compound & space group & case & method & cell volume per atom [Å3/atom] & observed \\
\hline
lanthanum aluminum germanide & I4₁md, no. 109 & at 1 GPa & DFT (r2SCAN) & 23.3 & LaAlGe (I41md) at ambient pressure: volume 23.23 Å³/atom (diffraction) \\
diamond (carbon) & - & at 8 GPa & DFT (PBE) & 5.6 & C (Fd-3m) at ambient pressure: volume 5.67 Å³/atom (diffraction) \\
half-Heusler lithium zinc arsenide & F4̄3m, no. 216 & at 16 GPa & PET-MAD-S 1.6+D3(BJ) (machine-learned potential) & 14.0 & - \\
wurtzite cadmium sulfide & - & at 4.5 GPa & DFT (PBEsol) & 23.3 & CdS (P63mc) at ambient pressure: volume 25.12 Å³/atom (diffraction) \\
LiH & Fm-3m & - & DFT (PBEsol) & 7.9 & volume 8.16 Å³/atom (diffraction) \\
LiNbO2 & P63/mmc & +1.5% biaxial strain in the (0001) plane & DFT (LDA) & 9.4 & unstrained LiNbO2 (P63/mmc): volume 9.66 Å³/atom (diffraction) \\
rutile tin dioxide & - & +1.5% biaxial strain in the (001) plane & DFT (PBEsol) & 12.5 & unstrained SnO2 (P42/mnm): volume 11.91 Å³/atom (diffraction) \\
GaAlPSb & Pmm2, no. 25 & -3.6% uniaxial strain along [010] & TPSS & 24.4 & - \\
B₂NP & P4̄m2, no. 115 & -0.5% biaxial strain in the (001) plane & GFN1-xTB (tight binding) & 8.7 & - \\
rock-salt calcium selenide & Fm3̄m, no. 225 & - & DFT (PBEsol) & 25.4 & - \\
CuAu-ordered AlGaAs₂ & - & - & PBE+D3(BJ) & 23.0 & - \\
wurtzite AlN & P63mc & at 5 GPa & PET-OMAD-S+D3(BJ) (machine-learned potential) & 10.0 & AlN (P63mc) at ambient pressure: volume 10.43 Å³/atom (diffraction) \\